{"compound": "In3Bi2", "space_group": "C2/m", "method": "r2SCAN+SOC", "theoretical energy gap [eV]": 0.00}
{"compound": "CaLa2Ni2 intermetallic", "space_group": "P2/m", "method": "GGA-PBEsol", "theoretical energy gap [eV]": 0.00}
{"compound": "SrNi2As2 (strontium nickel arsenide)", "space_group": "P-3m1", "experimental value": "SrNi2As2 (I4/mmm): band gap = 0 eV (a metal, no gap)", "method": "PBEsol+DMFT", "theoretical energy gap [eV]": 0.00}
{"compound": "Sr2MnI6 (strontium manganese iodide)", "space_group": "P-31m", "method": "HLE17", "theoretical energy gap [eV]": 2.77}